## θ-Al₂O₃, (1 0 0)-oriented surface, d_slab = 11.5 Å
PBE results
ionization potential: 6.9 eV

## diamond-cubic Ge (No. 227)
PBE results
volume: 24 Å³ per atom
lab value: volume 22.64 Å³/atom (298 K, diffraction)

## InScO₃ (No. 12), (1 0 0)-oriented surface, d_slab = 17.5 Å
PBE results
surface energy: 0.8 J/m²

## NiFe (P-6m2), (11-20) surface, 4.9 Å film
PBE results
density of states within about 0.2 eV of the Fermi level: 0.969 states/eV per atom
spin polarisation near the Fermi level: -68.01 %
largest spin moment on one atom: 3.067 μB

## Co₄NiSi₁₀ (No. 12)
PBE results
density of states within about 0.4 eV of the Fermi level: 0.286 states/eV per atom

## W6Mo (R-3)
EAM (force field) results
volume: 16 Å³ per atom

## Ga₂AlBAs₄ (No. 156), Cd_Al, 1 of 9 replaced
PBEsol results
lattice constant a: 3.832 Å
lattice constant c: 12.87 Å
mean distance from the doped site to its 4 nearest neighbours: 2.529 Å
change in volume per atom: 0.260 %

## Ge₂STe (No. 8), (0 1 0)-oriented surface, d_slab = 9.9 Å
HSE03 results
remark: doubtful: the cells may differ in a second way, such as a distortion that only some of them made, so their differences needn't come from the stated change
theoretical band gap: 0.8 eV

## Ni₂B (No. 140)
r2SCAN results
lattice constant a: 4.929 Å
lattice constant c: 4.214 Å
lab value: a = 4.991, c = 4.247 Å (C16)

## L12 Ni₃Pt (No. 221), (1 1 1)-oriented surface, d_slab = 8.4 Å
revPBE results
net magnetic moment: 0.7 μB per atom

## MgHgZnTe₃ (No. 156)
PET-MAD-S 1.6 (machine-learned potential) results
volume: 33 Å³ per atom

## Ti3CN2 (I4/mmm), (001) surface, 19.1 Å film
PBEsol results
density of states within about 0.2 eV of the Fermi level: 0.337 states/eV per atom

## Zn₅S₄Te (No. 119), (1 0 0)-oriented surface, d_slab = 7.9 Å
PBE results
mean distance to the nearest neighbour: 2.340 Å
distance between the film's outermost nuclei: 6.803 Å
shortest distance between two atoms: 2.290 Å

## ScInN₂ (No. 12)
PBEsol results
bulk modulus: 195 GPa

## In2SiGeO7 (Cm)
PBEsol results
remark: doubtful
hole mass (harmonic mean over directions): 1.676 m_e

## B2 AuMg, (1 1 0)-oriented surface, d_slab = 18.4 Å
LDA results
density of states within about 0.2 eV of the Fermi level: 0.325 states/eV per atom